Q: What does optB88-vdW give for rock-salt strontium selenide (-3.6% biaxial strain in the (001) plane, other dimensions held)?
A: The calculated electronic band gap is 2.0 eV.
When unstrained SrSe (NaCl type, Fm-3m) is measured, the optical gap is 3.73 eV (300 K, absorption edge).

Q: What does PW91 give for delta-Al3Ni2 in P-3m1 (+3% uniaxial strain along [0001])?
A: The average volume per atom is 14 Å3/atom.

Task: estimate the GGA-PBEsol result for scheelite-type zirconium germanate.
Answer: C33 323.8 GPa, C44 75.15 GPa, ν (Hill average) 0.319, aggregate compressional wave velocity V_P 7.561 km s⁻¹, polycrystalline shear wave velocity 3.899 km s⁻¹ and θ_D^el 595.3 K

Q: What does GW (G₀W₀@PBEsol) give for cubic BAs in F-43m?
A: The calculated minimum vertical band gap is 4.106 eV.
Experiment gives it a smallest direct gap of 4.12 eV (zinc blende, 300 K, spectroscopic ellipsometry).